AlB2-type ZrB₂ | optPBE-vdW | lowest optical phonon at the zone centre (negative if imaginary) 439.6 cm⁻¹
Al₃Ge in Pm3̄m | DFT-HSE06 (remark: doubtful: it includes the strain energy of another functional's geometry) | formation energy 0.1 eV/atom
Al₄PAs₃ in P3m1 | GFN1-xTB (tight binding) | bulk modulus 68 GPa
BaSrZnAg in F4̄3m | HISS | volume 33 Å³/atom
Li₂TiF₆ in P3̄1m | DFT-r2SCAN | volume 10 Å³/atom [observed: Li2TiF6 (P42/mnm): volume 10.64 Å³/atom (diffraction)]
MgAgP in P4/nmm | DFT-r2SCAN | shear modulus (Hill average) 37.46 GPa | Young's modulus (Hill average) 98.18 GPa | elastic constant C11 145.2 GPa | elastic constant C12 41.54 GPa | elastic constant C13 67.28 GPa | elastic constant C33 135.2 GPa
Ti₂Rh in I4/mmm | AM05 | volume 15 Å³/atom
BaPtGa₃ in I4mm | DFT-HSE06 | density of states within about 0.2 eV of the Fermi level 0.404 states/eV per atom
α-NaS | TASK | computed band gap 1.8 eV
SrCd2PbTeSe3 in Pm | PET-OMAD-S (machine-learned potential) | lowest optical phonon at the zone centre (negative if imaginary) 33.58 cm⁻¹
alpha-WO₃ in P4/nmm, +1.5% [001]/[110] shear strain | PET-OMat-S (machine-learned potential) | energy relative to the unstrained cell 0.935 meV/atom | shear stress 1.045 GPa
YGe₃ in Cmcm, +0.8% biaxial strain parallel to (010) | DFT-r2SCAN (remark: without LO-TO splitting) | highest zone-center phonon 258 cm-1
HgZnPb₂As₄ in I4̄ | PET-OMat-S (machine-learned potential) | elastic constant C44 26.90 GPa | Poisson's ratio (Hill average) 0.310 | longitudinal speed of sound in a polycrystal 3.205 km/s | transverse speed of sound in a polycrystal 1.681 km/s | elastic Debye temperature 181.1 K
LiMn2GaO4 in I-42m | DFT-r2SCAN (remark: not the ground state) | formation energy -2.0 eV/atom
MgCd₇S₈ in P3m1 | DFT-PBEsol | hole mass (harmonic mean over directions) 0.386 m_e | shear modulus (Hill average) 17.29 GPa | Young's modulus (Hill average) 47.38 GPa | elastic constant C11 85.09 GPa | elastic constant C12 51.74 GPa
In₄S₂TeSe₃ in P1 | DFT-r2SCAN | highest zone-centre vibration of the computed cell 342.1 cm⁻¹ | energy of mixing from In2STe2 and In2SSe2 in the Imm2 structure 5.436 meV/atom
In3GaTe2S2 in Cm | MS0 (remark: doubtful: it includes the strain energy of another functional's geometry) | formation energy -0.4 eV/atom
Cu₂SnS₂Se in Imm2 | DFT-PBEsol | volume 21 Å³/atom
SrGdZn₂Ga₂ in P3̄m1 | DFT-PBEsol | magnetic moment 1.2 μB/atom
WCrB2 in Amm2 | DFT-r2SCAN | volume 9 Å³/atom
Hf₂GeN₄ in I4̄2d, +2.4% [001] uniaxial strain, lateral dimensions fixed | r2SCAN+D3(BJ)-ATM+SOC | energy relative to the unstrained cell 6.359 meV/atom | uniaxial stress, positive in tension 6.412 GPa
Ni₄BC in P4/mmm | PET-OMat-S (machine-learned potential) | bulk modulus 242 GPa
In₂AlPAs₂ in P3m1 | mBEEF | hole mass (harmonic mean over directions) 0.175 m_e
SrGeN₂ in I4̄2d | SevenNet-l3i5 (machine-learned potential) | volume 15 Å³/atom
SrCa2LaNi in P4/mmm, -1.5% biaxial strain in the (100) plane | DFT-r2SCAN (remark: without LO-TO splitting) | highest zone-center phonon 198 cm-1
MoPtAl2 in P4/mmm | HISS | volume 14 Å³/atom
Bi₃SbSi₂O₁₀ in P1 | DFT-r2SCAN (remark: doubtful: the cell is unstable against strain in DFT) | shear modulus (Hill average) 49.45 GPa | Young's modulus (Hill average) 118.5 GPa | Poisson's ratio (Hill average) 0.198 | longitudinal speed of sound in a polycrystal 4.282 km/s | transverse speed of sound in a polycrystal 2.627 km/s | elastic Debye temperature 358.4 K
Hf2N2Se in P63/mmc, +0.75% biaxial strain in the (0001) plane | DFT-r2SCAN | volume 15 Å³/atom
HfZrMoCu in F4̄3m, fixed HfZrMoIr cell | r2SCAN+rVV10 | density of states within about 0.2 eV of the Fermi level 0.668 states/eV per atom | mean Fermi velocity 4.367 10⁵ m/s
Ni₃AuSn₂ in P6/mmm | DFT-PBEsol | volume 16 Å³/atom
AgF in P6₃/mmc, -2.4% biaxial strain parallel to (0001) | PET-OMat-S (machine-learned potential) | volume 15 Å³/atom [observed: unstrained AgF (Fm-3m): volume 14.89 Å³/atom (diffraction)]
HfZrS₂Se₂ in Cm, ε_[010] = +1%, uniaxial | rVV10 | volume 25 Å³/atom